First-principles data

Compound	Space group	Case	expt.	Theory	Remark	Result
Ag12In3Sn	Fmmm	neutral Ag monovacancy (V_Ag) (next to 8 Ag and 4 In), 32-atom host supercell	-	r2SCAN	-	mean outward relaxation of the nearest neighbours around the defect -0.036 Å; largest displacement of a host atom 0.097 Å
Y4Ir2Pd	R-3m	(10-11)-oriented surface, 8.2 Å slab	-	HSE06	-	D(E) averaged from about 0.2 eV below to about 0.2 eV above E_F 0.608 states/eV per atom
MgPd8	I4/mmm	(100)-oriented surface, 8.2 Å slab	-	HSE06	-	work function 4.48 eV
GeSi2	I41/amd	(110)-oriented surface, 8.3 Å film with H-terminated surfaces	-	WC	-	EA 3.60 eV
scheelite-type CaMoO4	-	substitutional Ta impurity at the Ca site (Ta_Ca), substitution level 1/4	undoped CaMoO4 (I41/a): band gap = 3.87 eV (powder, optical band gap)	LDA	doubtful: the moment doesn't fit the electron count, so bands are partly filled on this k-mesh	computed width of the largest electronic gap close to E_F 2.356 eV; computed HOMO-LUMO energy gap ΔE_HL 0.000 eV
YNbN2O	Pmc21	(010)-oriented surface, 12.3 Å slab	-	r²SCAN+D3(BJ)	-	valence band maximum below the vacuum level 5.37 eV
KLaSSe	R3m	(11-20)-oriented surface, 6.5 Å slab	-	PBEsol	-	EA 2.36 eV
Sr4Zn3Ga	Pmm2	neutral Sr monovacancy (V_Sr) (next to 2 Ga and 5 Zn), 32-atom host supercell	-	rev-vdW-DF2	-	D(E) averaged from about 0.4 eV below to about 0.4 eV above E_F 0.803 states/eV per atom
Zr2Cu2P3	P-1	neutral P on the Cu site (P_Cu) (4-fold site), 28-atom cell, μ_i = μ_i(pure element)	-	MACE-MPA-0 (machine-learned potential)	-	defect formation enthalpy ΔH_f 1.67 eV
HfTi3Mo4C8	P-1	substitutional N impurity at the C site (N_C) (site 2 of 3), substitution level 1/24	-	r2SCAN	-	D(E) averaged from about 0.4 eV below to about 0.4 eV above E_F 0.294 states/eV per atom
RuSnSe	P21/c	-	-	PET-OMAD-S (machine-learned potential)	-	bulk elastic modulus 112 GPa
La2S3	Fddd	-	La2S3 (Pnma): volume = 25.78 Å³/atom (diffraction)	PBEsol	-	average volume per atom 30.7 Å^3/atom
MgNi2Sb	Fm-3m	-	-	r2SCAN	-	D(E) averaged from about 0.4 eV below to about 0.4 eV above E_F 0.426 states/eV per atom
KMnCl3	I4/mcm	Br substituting for Cl (2-fold site), 1 in 24	-	mBEEF	-	computed width of the largest electronic gap close to E_F 3.843 eV; computed HOMO-LUMO energy gap ΔE_HL 3.843 eV
HfVO4	P2/c	neutral Li interstitial, 24-atom cell, from the pure elements	-	HSE06	doubtful: it includes the strain energy of another functional's geometry	defect formation enthalpy ΔH_f -0.69 eV
In3BP4	Pmm2	-	-	r2SCAN	-	electron effective mass m* 0.30 mₑ
Cu2BiO4	C2/c	substitutional Si impurity at the Bi site (Si_Bi), substitution level 1/4	-	PBEsol	doubtful: it relaxed to a cell whose proportions differ from the given one's by over 8%	energy of substitution -1.87 eV
Sc3RhPd2Ga3	P-62m	(10-10)-oriented surface, 6.3 Å slab	-	r2SCAN	-	D(E) averaged from about 0.2 eV below to about 0.2 eV above E_F 0.789 states/eV per atom
Mg2LaSnGe	I4mm	-	-	r2SCAN	without LO-TO splitting	highest phonon wavenumber at q = 0 (without LO–TO splitting) 274 cm⁻¹
HgBr2	P-3m1	neutral Cu interstitial, 27-atom cell	-	rev-vdW-DF2	doubtful: the moment doesn't fit the electron count, so bands are partly filled on this k-mesh	total spin magnetic moment of the cell 0.749 μ_B; largest single-site spin moment (m_max) 0.194 μ_B
ScPd14Zn	P4/mmm	neutral Pd monovacancy (V_Pd) (site 5 of 5), 32-atom cell, μ_i = μ_i(pure element)	-	r²SCAN+SOC	doubtful: it includes the strain energy of another functional's geometry	defect formation enthalpy ΔH_f 1.32 eV
Ta4Pt	I4/m	(100)-oriented surface, 3.5 Å slab	-	r2SCAN	-	D(E) averaged from about 0.2 eV below to about 0.2 eV above E_F 0.770 states/eV per atom
In6TeS2Se3	Cm	sheet, 2 layers	-	rVV10	doubtful	valence band maximum below the vacuum level 5.60 eV
Rb2TeSeS4	P1	-	-	PBEsol	-	bulk elastic modulus 16 GPa